Simulation summary

Crystal, Symmetry, System, expt., Theory, Remark, Result
K3Mg4Ga4(NO)F24·H2O, P1, (101) surface, -, r2SCAN, perhaps lowered by a distortion, surface formation energy 0.77 J/m²
monoclinic Mg3Mn2N4, C2/m, -, -, r2SCAN, -, heat of formation -0.72 eV atom⁻¹
orthorhombic K4BN2Cl, Fdd2, -, -, r2SCAN, -, heat of formation -0.93 eV atom⁻¹
hexagonal V2MoS6, P63/mcm, -, -, r2SCAN+rVV10, the magnetic order is undecided, net magnetic moment μ 0.18 Bohr magnetons per atom
orthorhombic NiTi2Te5, Cmcm, -, -, "PET-MAD, harmonic, on a structure that the potential relaxed and DFT didn't", -, "lowest zone-center optical phonon frequency (MLIP, imaginary shown as negative) 25 1/cm; ω_max(Γ) (MLIP, no LO-TO splitting) 265 1/cm; lowest vibrational wavenumber among modes that double the unit cell (machine-learned force field, negative when imaginary) 9 1/cm; wavenumber of the largest imaginary mode from a machine-learned force field (written as negative, 0 if absent) 0 1/cm; phonon ω_max (MLIP) 265 1/cm; average phonon frequency from a machine-learning interatomic potential 129 1/cm"
orthorhombic NiMnRuO4, Imma, -, -, r2SCAN+U, -, bulk modulus K 168 GPa
GeSb2Po2Se2, R-3m, -, -, r2SCAN+D4, -, heat of formation -0.13 eV atom⁻¹
Na5ReO6, C2/m, -, volume 10.83 Å³/atom (diffraction), r2SCANh, -, volume per atom 11.8 A^3/atom
monoclinic SiTeO5, P21, -, -, r2SCAN+rVV10, -, D_calc 4.71 g/cm^3; decomposition energy ΔE_d (compound minus competing phases) 9 meV atom⁻¹; cohesive energy per atom 4.96 eV atom⁻¹
tetragonal Na2Li2Mn2P2S, I4mm, (107) facet, -, r2SCAN, -, surface formation energy 0.65 J/m²
orthorhombic Cr2ZrGeS6, Fdd2, -, -, r2SCAN+rVV10, -, heat of formation -1.07 eV atom⁻¹
Au6AlP3, P21/c, -, -, r2SCAN+rVV10, -, D_calc 11.75 g/cm^3; decomposition energy ΔE_d (compound minus competing phases) 54 meV atom⁻¹; cohesive energy per atom 3.87 eV atom⁻¹; DOS at the Fermi level 0.22 per eV per atom
orthorhombic CuSiO3, Pnma, -, -, r2SCAN+U+rVV10, -, net magnetic moment μ 0.00 Bohr magnetons per atom
InGaV2O6, Pnma, -, -, r2SCAN+U, -, heat of formation -2.25 eV atom⁻¹
Sc2TiSi, P4/nmm, -, -, r2SCAN, the magnetic order is undecided, net magnetic moment μ 0.14 Bohr magnetons per atom
tetragonal ZnGa2Se4, P-42c, -, -, HSE06, -, net magnetic moment μ 0.00 Bohr magnetons per atom
monoclinic Be2(NO3)3F, C2, -, -, r2SCAN+rVV10, -, D_calc 1.55 g/cm^3; decomposition energy ΔE_d (compound minus competing phases) 7 meV atom⁻¹; cohesive energy per atom 4.35 eV atom⁻¹
orthorhombic LaThFe4Ge3Si, Amm2, -, -, r2SCAN, the magnetic order is undecided, net magnetic moment μ 0.00 Bohr magnetons per atom
Li2CuVO4, I-42m, -, -, r2SCAN+U, -, volume per atom 10.7 A^3/atom
monoclinic ordered BeGa0.5Al2.5SiN5, P21, -, -, r2SCAN, -, volume per atom 9.7 A^3/atom
orthorhombic InWN3, Cmme, -, -, r2SCAN, -, volume per atom 19.6 A^3/atom
orthorhombic Y2CuFeO5, Pmn21, -, -, r2SCAN+U, -, D_calc 5.05 g/cm^3; decomposition energy ΔE_d (compound minus competing phases) 29 meV atom⁻¹
monoclinic Cu2MoO5, C2/m, -, -, r2SCAN+U, -, "maximum local moment m_max 0.61 Bohr magnetons; μ_0M 0.00 T; lowest energy among non-FM spin configurations, referenced to FM -28 meV per magnetic atom"
NiAl2(P2S6)S2, C2/m, -, -, r2SCAN+rVV10, -, net magnetic moment μ 0.00 Bohr magnetons per atom
tetragonal KTlBr4, I41/a, -, -, r2SCAN+rVV10, -, computed smallest valence-to-conduction band separation at the same k-point 1.98 eV
Pr2Cd3Sb4, Pm, no spin, -, r2SCAN+rVV10, -, heat of formation -0.63 eV atom⁻¹
SnIrO4, P2/m, -, -, r2SCAN+rVV10, -, volume per atom 11.3 A^3/atom
cubic Cs2ScInF6, Fm-3m, -, -, r2SCAN, -, volume per atom 20.2 A^3/atom
Na2VCoH6, Fm-3m, (111) surface, -, r2SCAN+rVV10, -, surface formation energy 0.84 J/m²
CaCuZnMnSe4, R3m, -, -, r2SCAN, -, D_calc 4.97 g/cm^3; decomposition energy ΔE_d (compound minus competing phases) 52 meV atom⁻¹; cohesive energy per atom 3.63 eV atom⁻¹; DOS at the Fermi level 0.39 per eV per atom
orthorhombic SrGaSn5, Cmc21, -, -, r2SCAN, -, D_calc 5.89 g/cm^3; decomposition energy ΔE_d (compound minus competing phases) 12 meV atom⁻¹; cohesive energy per atom 3.26 eV atom⁻¹; DOS at the Fermi level 0.02 per eV per atom
monoclinic ZnMn2SiS5, P21/c, -, -, r2SCAN+rVV10, -, D_calc 3.47 g/cm^3; decomposition energy ΔE_d (compound minus competing phases) 80 meV atom⁻¹; cohesive energy per atom 4.10 eV atom⁻¹